First-principles data

[r2SCAN+rVV10] matlockite (lead fluorochloride): incompressibility = 60 GPa
[r2SCAN+rVV10] KNd3Te4 [R-3m]: incompressibility = 42 GPa
[r2SCAN+rVV10] orthorhombic NaSn₃Se₄ [Cmmm, orthorhombic]: incompressibility = 52 GPa
[r2SCAN+rVV10] rhombohedral AuSiP [R3m, rhombohedral]: incompressibility = 91 GPa
[r2SCAN+rVV10] hexagonal Ag₂SbTe [P6̄m2, hexagonal]: incompressibility = 75 GPa
[r²SCAN] CsCl-type TiCo, spin polarisation off: incompressibility = 195 GPa [lab value: TiCo (Pm-3m): bulk modulus = 154 GPa]
[r²SCAN] orthorhombic scandium orthoniobate (ScNbO₄) [Cmmm, orthorhombic]: incompressibility = 203 GPa
[r2SCAN+U] triclinic Sr₆MnSc(BO₃)₆ [P1̄, triclinic]: incompressibility = 93 GPa
[r²SCAN] monoclinic Ca₃MnO₄ [C2/m, monoclinic]: incompressibility = 125 GPa
[r2SCAN+rVV10] tetragonal PbLa₂O₂ [I4/mmm, tetragonal]: incompressibility = 57 GPa
[r²SCAN] KSn [I41/acd]: incompressibility = 15 GPa
[r²SCAN] chalcopyrite lithium selenogallate: incompressibility = 40 GPa
[r2SCAN+U] rhombohedral MgMnF₆ [R3̄, rhombohedral]: incompressibility = 32 GPa
[r²SCAN] orthorhombic Sr₄GaSn₃ [Pmm2, orthorhombic]: incompressibility = 36 GPa
[r²SCAN] ZrTi3N4 [Pm-3m]: incompressibility = 282 GPa
[r2SCAN+rVV10] tetragonal Os₂Al₃ [I4/mmm, tetragonal]: incompressibility = 223 GPa